Computed values

Within HSE06@PBE, monoclinic SnGe₃S₂Se₂ (Pm) is found to have a calculated minimum direct band gap of 1.637 eV.
Within HSE, an isolated sheet of 2H-SnS₂ (N = 2 layers) is found to have a calculated minimum direct band gap of 2.611 eV. Measurements on bulk SnS2 (CdI2 type, P-3m1) find a smallest direct gap of 2.88 eV (single crystal, forbidden direct transitions, optical absorption).
Within r2SCAN+D3(BJ), an isolated sheet of rhombohedral BiSbSTe₂ (R3m) (N = 3 layers) (remark: doubtful: the gap is so narrow that the bands may be crossed or inverted) is found to have a calculated minimum direct band gap of 0.064 eV.
Within HSE06@PBE, an isolated sheet of brucite H₂MgO₂ (P-3m1) (1L) is found to have a calculated minimum direct band gap of 4.973 eV.
orthorhombic ordered Hf₀.₅Ti₀.₅O₂ (P2₁2₁2) was studied in HSE, where its calculated minimum direct band gap equals 4.275 eV.
Within HSE06@PBE, an isolated sheet of hexagonal InS (P6₃/mmc) (N = 2 layers) is found to have a calculated minimum direct band gap of 2.129 eV. In experiments on bulk InS (Pnnm), the smallest direct gap is 2.45 eV (single crystal, 290 K, electroreflectance).
a (11-20)-oriented rhombohedral AlGaAsSb surface (R3m) (slab thickness = 6.3 Å) was studied in HSE06@PBE, where its calculated minimum direct band gap equals 0.840 eV.
Within DFT-LDA, an isolated sheet of rhombohedral GaS (R-3m) (N = 2 layers) is found to have a calculated minimum direct band gap of 1.885 eV. As measured, GaS (3-layer polytype, R-3m) has a band gap of 2.55 eV (film, room-temperature photoluminescence).
a (110)-oriented cubic Mg₂Si surface (Fm-3m) (slab thickness = 9.0 Å) was studied in HSE, where its calculated minimum direct band gap equals 1.078 eV. In the lab, bulk Mg2Si (Fm-3m) shows a smallest direct gap of 2.17 eV.
hexagonal La₂O₃ (P-3m1) was studied in DFT-LDA, where its calculated minimum direct band gap equals 3.806 eV. In experiments on La2O3 (C-form, Ia-3), the optical gap is 5.6 eV (film, onset of strong absorption, UV absorption edge).
trigonal AlBNP (P3m1) was studied in GGA-PBE, where its calculated minimum direct band gap equals 1.290 eV.
HfZrS2Se2 (Cm) was studied in optB88-vdW, where its calculated minimum direct band gap equals 0.643 eV.
a (110)-oriented NaCl-type LiH surface (slab thickness = 5.6 Å) was studied in DFT-LDA, where its calculated minimum direct band gap equals 3.014 eV.
Within GGA-PBEsol, a (001)-oriented tetragonal GaLiO₂ surface (P4₁2₁2) (slab thickness = 4.8 Å) is found to have a calculated minimum direct band gap of 2.608 eV. Experimentally, bulk GaLiO2 (orthorhombic, Pna21) has a band gap of 5.6 eV.
a (11-20)-oriented rhombohedral ordered AlP₀.₂As₀.₈ surface (R3m) (slab thickness = 8.0 Å) was studied in GGA-PBEsol, where its calculated minimum direct band gap equals 1.407 eV.
Within r²SCAN, a (100)-oriented film of Ga₂O₃ (~12 Å thick) is found to have a calculated minimum direct band gap of 3.121 eV.
The (100) surface of GeSc2Se2Te2 (Imm2) (8.3 Å film) was studied in DFT-LDA, where its calculated minimum direct band gap equals 0.520 eV.
a (110)-oriented HP3-SiS₂ surface (slab thickness = 8.0 Å) was studied in GGA-PBE, where its calculated minimum direct band gap equals 2.385 eV.
Within GGA-PBE, an isolated sheet of 2H-WTe₂ (P6₃/mmc) (N = 2 layers) is found to have a calculated minimum direct band gap of 1.077 eV.
An isolated sheet of trigonal BiTeI (P3m1) (N = 3 layers) was studied in HSE06@PBE, where its calculated minimum direct band gap equals 1.546 eV. When bulk BiTeI (P-3m1) is measured, the band gap is 0.38 eV.
Within HSE06@PBE, monoclinic Al₂In₃P₂As₃ (Cm) is found to have a calculated minimum direct band gap of 1.535 eV.
The (11-20) surface of NaInF4 (R-3m) (7.8 Å film) was studied in HSE06@PBE, where its calculated minimum direct band gap equals 6.465 eV.
monoclinic AlGaO₃ was studied in RPBE, where its calculated minimum direct band gap equals 3.590 eV. Experimentally, AlGaO3 (alloy, R-3c) has a band gap of 6.45 eV (film, XPS energy-loss onset).
a (11-20)-oriented rhombohedral CdPb₄STe₄ surface (R3m) (slab thickness = 6.6 Å) was studied in HSE, where its calculated minimum direct band gap equals 0.899 eV.
Within GGA-PBE, a (11-20)-oriented rhombohedral Ga₂AsBi surface (R3m) (slab thickness = 10.5 Å) is found to have a calculated minimum direct band gap of 0.363 eV.
chalcopyrite ZnSnAs2 (I-42d) was studied in HSE, where its calculated minimum direct band gap equals 0.714 eV. Experiment gives it a band gap of 0.7 eV.
Within GLLB-SC, an isolated sheet of monoclinic As₄P₃Br₃ (Cm) (N = 2 layers) is found to have a calculated minimum direct band gap of 1.237 eV.
monoclinic ordered Sn₀.₂₅Si₀.₇₅ (C2/m) was studied in HSE06@PBE, where its calculated minimum direct band gap equals 0.860 eV.
Within HSE, the (100) surface of tetragonal WO3 (P4/ncc) (13.4 Å film) is found to have a calculated minimum direct band gap of 2.163 eV. When bulk WO3 (P21/c) is measured, the smallest direct gap is 3.5 eV (direct optical gap, photoelectrochemical).
a (100)-oriented monoclinic In₃Sc₂YN₆ surface (C2/m) (slab thickness = 20.9 Å) was studied in r²SCAN, where its calculated minimum direct band gap equals 2.212 eV.
YSc2N3 (Cmcm) was studied in B3LYP, where its calculated minimum direct band gap equals 1.526 eV.
Within HSE06@PBE, a (001)-oriented alpha-cristobalite SiO₂ surface (P4₁2₁2) (slab thickness = 21.1 Å) is found to have a calculated minimum direct band gap of 5.777 eV. Measurements on bulk SiO2 (P42/mnm) find an optical gap of 8.75 eV (single crystal, 290 K, optical absorption threshold).